Calculated properties

r2SCAN gives tetragonal Nb1 O4 Si1 (No. 141) a largest local moment of 0.54 Bohr magnetons, a saturation magnetisation μ_0M_s of 0.00 T and an energy of the lowest non-ferromagnetic order relative to the ferromagnetic state of -13 meV per magnetic atom.

r2SCAN+U predicts that monoclinic Cu16 In7 O32 Zr1 (No. 5) (remark: the magnetic order is undecided) has a largest local moment of 0.62 Bohr magnetons, a saturation magnetisation μ_0M_s of 0.18 T, an abs(P(E$_{F}$)) of 100 % and an energy of the lowest non-ferromagnetic order relative to the ferromagnetic state of 0.0 meV per magnetic atom.

r2SCAN predicts that tetragonal Co4 Ge7 Zr4 (No. 139) has a largest local moment of 0.58 Bohr magnetons, a saturation magnetisation μ_0M_s of 0.00 T, an abs(P(E$_{F}$)) of 0.00 % and an energy of the lowest non-ferromagnetic order relative to the ferromagnetic state of -6 meV per magnetic atom.

r2SCAN predicts that monoclinic Fe1 N48 W7 Zr24 (No. 8) (remark: the magnetic order is undecided) has a largest local moment of 1.35 Bohr magnetons, a saturation magnetisation μ_0M_s of 0.02 T and an energy of the lowest non-ferromagnetic order relative to the ferromagnetic state of 0.0 meV per magnetic atom.

r2SCAN+rVV10 gives Pb15MnS48 (P1) a largest local moment of 3.49 Bohr magnetons, a saturation magnetisation μ_0M_s of 0.00 T and an energy of the lowest non-ferromagnetic order relative to the ferromagnetic state of -4 meV per magnetic atom.

r2SCAN gives Ce2Mg6Si3 (P-62m) (remark: the magnetic order is undecided) a largest local moment of 1.05 Bohr magnetons, a saturation magnetisation μ_0M_s of 0.00 T, an abs(P(E$_{F}$)) of 0.00 % and an energy of the lowest non-ferromagnetic order relative to the ferromagnetic state of -2 meV per magnetic atom.

r2SCAN gives orthorhombic Au1 Gd1 Zn2 (No. 63) a largest local moment of 7.17 Bohr magnetons, a saturation magnetisation μ_0M_s of 1.17 T, an abs(P(E$_{F}$)) of 6 % and an energy of the lowest non-ferromagnetic order relative to the ferromagnetic state of 23 meV per magnetic atom.

r2SCAN gives rhombohedral Co9 Hf2 Th1 (No. 166) a largest local moment of 1.55 Bohr magnetons, a saturation magnetisation μ_0M_s of 0.74 T, an abs(P(E$_{F}$)) of 48 % and an energy of the lowest non-ferromagnetic order relative to the ferromagnetic state of 29 meV per magnetic atom.

r2SCAN predicts that rhombohedral Al1 Co2 Fe2 (No. 166) has a largest local moment of 2.93 Bohr magnetons, a saturation magnetisation μ_0M_s of 1.61 T, an abs(P(E$_{F}$)) of 2 % and an energy of the lowest non-ferromagnetic order relative to the ferromagnetic state of 114 meV per magnetic atom.

r2SCAN gives tetragonal Ni1 Ti3 Zn2 (No. 123) a largest local moment of 0.68 Bohr magnetons, a saturation magnetisation μ_0M_s of 0.19 T and an abs(P(E$_{F}$)) of 6 %.

r2SCAN predicts that rhombohedral Co1 Fe4 Ge2 (No. 166) has a largest local moment of 2.74 Bohr magnetons, a saturation magnetisation μ_0M_s of 1.52 T, an abs(P(E$_{F}$)) of 32 % and an energy of the lowest non-ferromagnetic order relative to the ferromagnetic state of 23 meV per magnetic atom.

r2SCAN+U gives orthorhombic Cr1 Ir1 O4 (No. 65) (remark: the magnetic order is undecided) a largest local moment of 2.20 Bohr magnetons, a saturation magnetisation μ_0M_s of 0.31 T, an abs(P(E$_{F}$)) of 1 % and an energy of the lowest non-ferromagnetic order relative to the ferromagnetic state of 3 meV per magnetic atom.

r2SCAN predicts that tetragonal As3 Sc7 (No. 140) (remark: the magnetic order is undecided) has a largest local moment of 0.30 Bohr magnetons, a saturation magnetisation μ_0M_s of 0.00 T, an abs(P(E$_{F}$)) of 0.00 % and an energy of the lowest non-ferromagnetic order relative to the ferromagnetic state of -4 meV per magnetic atom.

r2SCAN+rVV10 predicts that trigonal Ag2 Pd7 (No. 162) (remark: the magnetic order is undecided) has a largest local moment of 0.21 Bohr magnetons, a saturation magnetisation μ_0M_s of 0.11 T, an abs(P(E$_{F}$)) of 21 % and an energy of the lowest non-ferromagnetic order relative to the ferromagnetic state of 1 meV per magnetic atom.

Measurements on Li2Fe(SO4)2 (P21/c) find an ordered moment of 3.23 μB (for Fe, 1.85 K, neutron powder diffraction). r2SCAN+U predicts that marinite Li$_{2}$Fe(SO$_{4}$)$_{2}$ has a largest local moment of 3.52 Bohr magnetons, a saturation magnetisation μ_0M_s of 0.00 T and an energy of the lowest non-ferromagnetic order relative to the ferromagnetic state of -3 meV per magnetic atom.

r2SCAN gives rhombohedral Cs2 Hg1 Pd2 (No. 166) (remark: the magnetic order is undecided) a largest local moment of 0.01 Bohr magnetons, a saturation magnetisation μ_0M_s of 0.02 T and an abs(P(E$_{F}$)) of 5 %.

r2SCAN+rVV10 gives tetragonal As16 Cd4 Co1 In7 Sn4 (No. 82) a largest local moment of 1.99 Bohr magnetons, a saturation magnetisation μ_0M_s of 0.03 T, an abs(P(E$_{F}$)) of 89 % and an energy of the lowest non-ferromagnetic order relative to the ferromagnetic state of 16 meV per magnetic atom.

r2SCAN gives monoclinic Ti4 V3 (No. 11) a largest local moment of 2.06 Bohr magnetons, a saturation magnetisation μ_0M_s of 0.00 T and an abs(P(E$_{F}$)) of 0.00 %.

r2SCAN+rVV10 predicts that monoclinic Ca6 Cd2 O1 (No. 12) (remark: the magnetic order is undecided) has a largest local moment of 0.02 Bohr magnetons, a saturation magnetisation μ_0M_s of 0.04 T and an abs(P(E$_{F}$)) of 2 %.

r2SCAN gives Cu3FeS4 (I-42m) a largest local moment of 3.27 Bohr magnetons, a saturation magnetisation μ_0M_s of 0.25 T, an abs(P(E$_{F}$)) of 79 % and an energy of the lowest non-ferromagnetic order relative to the ferromagnetic state of 112 meV per magnetic atom.

Experiment gives FePd (P4/mmm) an ordered moment of 3.01 μB (for Fe, extrapolated from room temperature to 0 K, by neutron diffraction). Experiment gives FePd (L1_0, P4/mmm) a saturation magnetisation of 1.37 T (298 K). r2SCAN gives L10 iron palladium (No. 123) a largest local moment of 3.26 Bohr magnetons, a saturation magnetisation μ_0M_s of 1.49 T, an abs(P(E$_{F}$)) of 59 % and an energy of the lowest non-ferromagnetic order relative to the ferromagnetic state of 88 meV per magnetic atom.

r2SCAN predicts that Sc3In2Ga (P4/mmm) (remark: the magnetic order is undecided) has a largest local moment of 0.43 Bohr magnetons, a saturation magnetisation μ_0M_s of 0.00 T, an abs(P(E$_{F}$)) of 0.00 % and an energy of the lowest non-ferromagnetic order relative to the ferromagnetic state of -5 meV per magnetic atom.

r2SCAN+U predicts that double perovskite Sr$_{2}$CuIrO$_{6}$ has a largest local moment of 1.11 Bohr magnetons, a saturation magnetisation μ_0M_s of 0.00 T and an energy of the lowest non-ferromagnetic order relative to the ferromagnetic state of -29 meV per magnetic atom.

r2SCAN+rVV10 predicts that tetragonal Li2 O1 Sb2 Ti2 (No. 139) has a largest local moment of 0.50 Bohr magnetons, a saturation magnetisation μ_0M_s of 0.00 T, an abs(P(E$_{F}$)) of 0.00 % and an energy of the lowest non-ferromagnetic order relative to the ferromagnetic state of -29 meV per magnetic atom.

PBE0 gives triclinic Hf7 Li1 O16 Sr1 (No. 1) (remark: the magnetic order is undecided) a largest local moment of 0.79 Bohr magnetons, a saturation magnetisation μ_0M_s of 0.04 T and an energy of the lowest non-ferromagnetic order relative to the ferromagnetic state of 0.0 meV per magnetic atom.

r2SCAN+U gives ZnNiP2O7 (P21/c) a largest local moment of 1.74 Bohr magnetons, a saturation magnetisation μ_0M_s of 0.00 T and an energy of the lowest non-ferromagnetic order relative to the ferromagnetic state of -1 meV per magnetic atom.

r2SCAN predicts that trigonal Mg3 O2 Sc9 (No. 164) (remark: the magnetic order is undecided) has a largest local moment of 0.04 Bohr magnetons, a saturation magnetisation μ_0M_s of 0.02 T, an abs(P(E$_{F}$)) of 12 % and an energy of the lowest non-ferromagnetic order relative to the ferromagnetic state of 0.0 meV per magnetic atom.

r2SCAN gives orthorhombic Eu2 Hg1 Ni2 (No. 65) (remark: the magnetic order is undecided) a largest local moment of 6.78 Bohr magnetons, a saturation magnetisation μ_0M_s of 1.48 T, an abs(P(E$_{F}$)) of 46 % and an energy of the lowest non-ferromagnetic order relative to the ferromagnetic state of 1 meV per magnetic atom.

r2SCAN predicts that monoclinic B2 Co2 Ta1 (No. 12) has a largest local moment of 1.50 Bohr magnetons, a saturation magnetisation μ_0M_s of 0.00 T, an abs(P(E$_{F}$)) of 0.00 % and an energy of the lowest non-ferromagnetic order relative to the ferromagnetic state of -36 meV per magnetic atom.

r2SCAN gives Th4C2O (R-3m) a largest local moment of 0.08 Bohr magnetons, a saturation magnetisation μ_0M_s of 0.00 T and an abs(P(E$_{F}$)) of 0.00 %.

r2SCAN+U predicts that Fe2GeO5 (P-1) has a largest local moment of 4.00 Bohr magnetons, a saturation magnetisation μ_0M_s of 0.00 T and an energy of the lowest non-ferromagnetic order relative to the ferromagnetic state of -48 meV per magnetic atom.

r2SCAN gives CoPdSb2 (P-3m1) a largest local moment of 0.58 Bohr magnetons, a saturation magnetisation μ_0M_s of 0.00 T, an abs(P(E$_{F}$)) of 0.00 % and an energy of the lowest non-ferromagnetic order relative to the ferromagnetic state of -9 meV per magnetic atom.